DFT results

When CrFeHgZn [P4mm] (at 8 GPa) is calculated with DFT (PBEsol) (remark: not the ground state), the V/N is 13.8 Å3/atom.

When In2Ga2P3As [R3m] (+1.5% (0001) biaxial strain) is calculated with DFT (PBEsol), the V/N is 23.9 Å3/atom.

When Cs3HBr2 [P-6m2] is calculated with DFT (r2SCAN), the me* is 0.44 m_0.

We ran hybrid DFT (HSE06) on HfGe [F-43m] (remark: doubtful: the step to a band edge, which was taken from another method's bands, may not hold here) and found that its calculated lowest direct band-gap energy E_dir is 0.720 eV.

We ran DFT (PBE) on HfWV2O8 [P2] and found that its net magnetic moment μ is 0.33 μ_B/atom.

When PtFe2O4 [Imma] is calculated with PBE+U, the net magnetic moment μ is 0.00 μ_B/atom.

We ran DFT (PBE) on Fe3Co2Pt [Imma] (+0.5% (001) biaxial strain) and found that its V/N is 12.4 Å3/atom.

We ran r2SCANh on YAl4N5 [C2/m] and found that its calculated band gap Eg is 2.98 eV.

When Ca3Al [Fm-3m] is calculated with PET-MAD-S 1.6 (machine-learned potential), the V/N is 31.1 Å3/atom.

We ran DFT (r2SCAN) on KAg2BN2 [I4/mmm] (remark: doubtful) and found that its density of electronic states g(E) within roughly 0.2 eV on either side of the Fermi level is 0.035 states/eV per atom.

When silicon ditelluride (SiTe2) [I-42d] is calculated with DFT (PBEsol), the lowest zone-centre optic mode frequency (negative when imaginary) is 40.66 cm-1.

When CoGe2TeO6 [Fm-3m] is calculated with revTPSS, the net magnetic moment μ is 0.30 μ_B/atom.

We ran DFT (r2SCAN) on Pb3N2P2 [Pm] and found that its density of electronic states g(E) within roughly 0.4 eV on either side of the Fermi level is 0.240 states/eV per atom.

We ran DFT (PBE) on CoAuIn4 [R-3m] and found that its V/N is 22.3 Å3/atom.

When Ru3Co [Pmm2] is calculated with DFT (PBEsol), the net magnetic moment μ is 0.11 μ_B/atom.

We ran WC on SnGe2Se3 [P-3m1] and found that its calculated band gap Eg is 0.00 eV.

When Mg3ZnSn2O8 [R-3m] is calculated with DFT (PBEsol), the me* is 0.24 m_0.

We ran DFT-LDA on TaNbGa6 [P4/mmm] ((001) plane strained biaxially by +3%, remaining dimensions unchanged) and found that its density of electronic states g(E) within roughly 0.2 eV on either side of the Fermi level is 0.218 states/eV per atom.

When PbSi4C5 [I-4] is calculated with DFT (PBEsol), the elastic modulus C13 is 123.5 GPa, the elastic modulus C33 is 337.4 GPa, the elastic modulus C44 is 196.2 GPa, the Poisson's ratio (Voigt–Reuss–Hill average) is 0.189, the longitudinal wave velocity of the polycrystalline aggregate is 8.520 km s⁻¹ and the S-wave velocity of the polycrystalline material is 5.275 km s⁻¹.

When Cu6ZnBi [Pmm2] (-1% (010) biaxial strain) is calculated with SevenNet-l3i5 (machine-learned potential), the V/N is 14.5 Å3/atom.

We ran DFT (PBE) on gamma''-iron mononitride (+1.2% (001) biaxial strain) and found that its V/N is 9.7 Å3/atom. When unstrained FeN (F-43m) is measured, the volume is 9.99 Å³/atom (diffraction).

When LuYZrTa [Pmm2] (at 8 GPa) is calculated with DFT (PBE), the density of electronic states g(E) within roughly 0.2 eV on either side of the Fermi level is 0.920 states/eV per atom and the Fermi-surface average of vF is 2.734 10⁵ m/s.

When Sn5CdO6 [P4mm] is calculated with r2SCAN+rVV10, the density of electronic states g(E) within roughly 0.4 eV on either side of the Fermi level is 0.147 states/eV per atom.

We ran DFT (PBEsol) on CdHgSTe [R3m] (remark: without LO-TO splitting) and found that its highest phonon wavenumber at q = 0 (without LO–TO splitting) is 257 cm-1.